Simulation summary

When Al8As7Sb (space group Pm) is calculated with PET-OMat-S (machine-learned potential), the bulk modulus is 66 GPa.

We ran PET-OMat-S (machine-learned potential) on palladium monoselenide (space group No. 131) and found that its bulk modulus is 74 GPa.

As measured, TaC (Fm-3m) has a bulk modulus of 344 GPa (room-temperature experiment of Brown et al. 1966). We ran PBE on rock-salt TaC (space group Fm-3m) and found that its bulk modulus is 328 GPa.

When TiO2 (P21/c) is measured, the bulk modulus is 290 GPa (powder, high-pressure X-ray diffraction). When baddeleyite titanium(IV) oxide is calculated with PET-OMat-S (machine-learned potential), the bulk modulus is 144 GPa.

In the lab, Ag (Fm-3m) shows a bulk modulus of 104 GPa (fcc, 293 K, adiabatic). We ran PET-OMAD-S (machine-learned potential) on fcc metallic silver and found that its bulk modulus is 112 GPa.

In the lab, InSb (zincblende, F-43m) shows a bulk modulus of 46 GPa. When wurtzite indium monoantimonide (space group No. 186) is calculated with PBEsol, the bulk modulus is 43 GPa.

When ordered Ta0.5Nb0.5P (space group No. 174) is calculated with PET-OMat-S (machine-learned potential), the bulk modulus is 143 GPa.

Measurements on CdTe (6-coordinate, Fm-3m) find a bulk modulus of 68.7 GPa (high-pressure phase). We ran rev-vdW-DF2 on cadmium(II) telluride (space group No. 225) (on the lattice of SnTe) and found that its bulk modulus is 20 GPa.

We ran PBE on L12 Cu3Al and found that its bulk modulus is 132 GPa.

When Ga2AlP2Sb (space group No. 156) is calculated with PBE, the bulk modulus is 64 GPa.

When PbSiO4 (space group No. 216) is calculated with PBE, the bulk modulus is 82 GPa.

When Pb2Mg3As2O2 (space group I4/mmm) is calculated with PBEsol, the bulk modulus is 69 GPa.

When Rb2PdC2 (space group P-3m1) is calculated with r2SCAN, the bulk modulus is 34 GPa.

In experiments on Ir (Fm-3m), the bulk modulus is 355 GPa (fcc). When fcc iridium is calculated with PBE, the bulk modulus is 351 GPa.

We ran MACE-MPA-0 (machine-learned potential) on PbWO5 (space group No. 6) and found that its bulk modulus is 84 GPa.

When Al6P5N (space group P31m) is calculated with PBE, the bulk modulus is 90 GPa.

Measurements on ZrO2 (cubic, Fm-3m) find a bulk modulus of 239 GPa (film, nanostructure, nanocrystalline, 5-10 nm grains, stabilizer-free, derived from indentation, nanoindentation). When cubic zirconium(IV) oxide is calculated with PBE, the bulk modulus is 239 GPa.

Measurements on BP (zinc blende, F-43m) find a bulk modulus of 174 GPa (powder, 300 K, XRD in diamond anvil cell). We ran GFN1-xTB (tight binding) on boron monophosphide (space group No. 194) and found that its bulk modulus is 77 GPa.

In the lab, Sn (Fd-3m) shows a bulk modulus of 42.5 GPa (semiconducting form). When alpha-Sn (space group Fd-3m) is calculated with PBEsol, the bulk modulus is 42 GPa.

When CuCo3PtNi3 (space group No. 115) is calculated with MACE-MPA-0 (machine-learned potential), the bulk modulus is 202 GPa.

When NbSiC2 (space group No. 156) is calculated with PBEsol, the bulk modulus is 205 GPa.

When Sr2NiVO6 (space group No. 123) is calculated with PET-OMat-S (machine-learned potential), the bulk modulus is 130 GPa.

We ran PBEsol on GeScBiTe4 (space group No. 67) and found that its bulk modulus is 47 GPa.

We ran PET-OMat-S (machine-learned potential) on ZrRuSi2 (space group No. 123) and found that its bulk modulus is 171 GPa.

We ran MACE-MPA-0 (machine-learned potential) on WNiAl2 (space group No. 225) and found that its bulk modulus is 185 GPa.

When ZrZn3 (space group Pm-3m) is calculated with PET-MAD-S 1.6 (machine-learned potential), the bulk modulus is 103 GPa.

We ran PET-OMAD-S (machine-learned potential) on Al2NAs (space group No. 115) and found that its bulk modulus is 113 GPa.

When Y2Lu5GaN8 (space group No. 123) is calculated with PET-OMat-S (machine-learned potential), the bulk modulus is 163 GPa.

Experiment gives C (Fd-3m) a bulk modulus of 444 GPa (diamond, 298 K, isothermal, Reuss, from equation of state). We ran MACE-MPA-0 (machine-learned potential) on C (space group Fd-3m) and found that its bulk modulus is 359 GPa.

When MgO (Fm-3m) is measured, the bulk modulus is 159.9 GPa (periclase, single crystal, 298 K, isothermal, ultrasonic interferometry). When periclase (magnesium monoxide) is calculated with PBEsol, the bulk modulus is 161 GPa.

As measured, Nb (Im-3m) has a bulk modulus of 170 GPa (polycrystal, 293 K). When bcc columbium is calculated with PBE, the bulk modulus is 171 GPa.

We ran PET-OMat-S (machine-learned potential) on MnNi3F8 (space group No. 10) and found that its bulk modulus is 101 GPa.